DFT results

crystal & space group & observed & theory & V/N [A^3/atom] \\
\hline
L12 Ni$_3$Sn & - & volume = 13.03 Å³/atom (diffraction) & r2SCAN & 12.5 \\
potassium zirconate & Pnma, no. 62 & volume = 18.20 Å³/atom (diffraction) & r2SCAN+rVV10 & 17.5 \\
Rb$_2$ZnGeTe$_4$ & I$\bar{4}$2m, no. 121 & - & r2SCAN & 34.7 \\
orthorhombic potassium niobate & - & volume = 12.94 Å³/atom (diffraction) & r2SCAN+rVV10 & 12.9 \\
Gd$_2$GeB$_2$O$_8$ & Pbcn, no. 60 & volume = 10.67 Å³/atom (293 K, diffraction) & r2SCAN & 10.7 \\
CuGaSiSe4 & I-4 & - & r2SCAN+rVV10 & 22.8 \\
La$_{16}$MoPd$_{15}$Sb$_{32}$ (lanthanum molybdenum palladium antimonide) & I$\bar{4}$2m, no. 121 & - & r2SCAN+rVV10 & 25.6 \\
AgBi$_4$Te$_7$ (silver bismuth telluride) & P$\bar{3}$m1, no. 164 & - & r2SCAN+D4 & 33.2 \\